Simulation summary

Task: estimate the PBEsol result for LiS in P63/mmc (+4.5% biaxial strain in the (0001) plane).
Answer: V/N 17 A^3/atom

Task: estimate the rev-vdW-DF2 result for trigonal TiPt2S2Se4 in P-3m1, #164 (+2% equibiaxial strain in (0001)).
Answer: V/N 21 A^3/atom

Task: estimate the PBEsol result for tetragonal IrCo2Ni in I4/mmm, #139.
Answer: V/N 11 A^3/atom

Q: What does vdW-DF give for cubic ZrFe2Ge in Fm-3m, #225?
A: The V/N is 14 A^3/atom.

Q: What does r2SCAN give for tetragonal BaAg2As2 in I4/mmm, #139 (pressurized to 1 GPa)?
A: The V/N is 23 A^3/atom.
Measurements on BaAg2As2 (I4/mmm) at ambient pressure find a volume of 23.02 Å³/atom (295 K, diffraction).

Q: What does PET-OMAD-S+D3(BJ) (machine-learned potential) give for CN in Pnnm (at 8 GPa)?
A: The V/N is 6 A^3/atom.

Task: estimate the SevenNet-0 (machine-learned potential) result for tetragonal Ge2Cd2STe3 in P4/mmm, #123.
Answer: V/N 27 A^3/atom

Q: What does SevenNet-l3i5 (machine-learned potential) give for TiMn2Fe5 in I4/mmm (+3% biaxial strain in the (001) plane)?
A: The V/N is 12 A^3/atom.